formula; symmetry; experiment; theory; volume [Å³/atom]
CuAu-type CuInSe2; -; CuInSe2 (I-42d): volume = 24.24 Å³/atom (diffraction); optB88-vdW; 26
Ti2NbCo4Al5; Pm; -; MACE-MPA-0 (machine-learned potential); 14